{"formula": "ZrSiO4", "sg": "P4/nbm", "xc": "r2SCAN meta-GGA", "average volume per atom [Å3/atom]": 9.8, "measured": "ZrSiO4 (I41/amd): volume = 10.93 Å³/atom (diffraction)"}
{"formula": "Ti2TaN3", "sg": "Immm", "xc": "SevenNet-l3i5 (machine-learned potential)", "average volume per atom [Å3/atom]": 10.0}
{"formula": "orthorhombic InAlPBi", "sg": "Pmm2, No. 25", "xc": "r2SCAN meta-GGA", "average volume per atom [Å3/atom]": 28.6}
{"formula": "orthorhombic Ta2O5 (tantala)", "sg": "Pmm2, No. 25", "case": "at 20 GPa", "xc": "PET-OMat-S (machine-learned potential)", "average volume per atom [Å3/atom]": 11.7, "measured": "Ta2O5 (Pmmm) at ambient pressure: volume = 12.73 Å³/atom (diffraction)"}
{"formula": "ZrTi3Si4", "sg": "Pm", "case": "at 8 GPa", "xc": "r2SCAN meta-GGA", "average volume per atom [Å3/atom]": 14.8}
{"formula": "monoclinic La3AlO6 (lanthanum aluminum oxide)", "sg": "Cm, No. 8", "xc": "GGA-PBEsol", "average volume per atom [Å3/atom]": 14.3}
{"formula": "monoclinic ordered In2S2.5Se0.5", "sg": "C2, No. 5", "case": "+1% uniaxial strain along [100]", "xc": "r2SCAN meta-GGA", "average volume per atom [Å3/atom]": 22.9}
{"formula": "HfTeF2", "sg": "P4/mmm", "case": "+1% biaxial strain in the (001) plane", "xc": "TPSS", "average volume per atom [Å3/atom]": 24.1}
{"formula": "Mo6PtAl", "sg": "Pm-3", "case": "+1.5% uniaxial strain along [111]", "xc": "EAM (force field)", "average volume per atom [Å3/atom]": 16.3}
{"formula": "cubic CdO (cadmium oxide)", "sg": "F-43m, No. 216", "xc": "MACE-MPA-0 (machine-learned potential)", "average volume per atom [Å3/atom]": 17.1, "measured": "CdO (Fm-3m): volume = 12.95 Å³/atom (diffraction)"}
{"formula": "rhombohedral Mn2CoNiSb2 (manganese cobalt nickel antimonide)", "sg": "R3m, No. 160", "case": "+0.8% biaxial strain in the (11-20) plane", "xc": "GGA-PBE", "average volume per atom [Å3/atom]": 16.9}
{"formula": "hexagonal La2SSe2", "sg": "P-6m2, No. 187", "case": "-0.5% biaxial strain in the (10-10) plane", "xc": "PBE+D4", "average volume per atom [Å3/atom]": 34.3}
{"formula": "orthorhombic Ni-Cu-Al compound NiCuAl2", "sg": "Imm2, No. 44", "case": "+1% uniaxial strain along [001]", "xc": "PET-MAD-S 1.6 (machine-learned potential)", "average volume per atom [Å3/atom]": 12.8}
{"formula": "Cu2S", "sg": "P43212", "xc": "r2SCAN+D4", "average volume per atom [Å3/atom]": 14.3, "measured": "volume = 15.02 Å³/atom (diffraction)"}
{"formula": "rhombohedral Fe-Au-Ni compound FeAu2Ni4", "sg": "R-3m, No. 166", "xc": "GGA-PBE", "average volume per atom [Å3/atom]": 13.4}
{"formula": "monoclinic AlB3N3P", "sg": "Cm, No. 8", "case": "+2% biaxial strain in the (001) plane", "xc": "GGA-PBEsol", "average volume per atom [Å3/atom]": 10.2}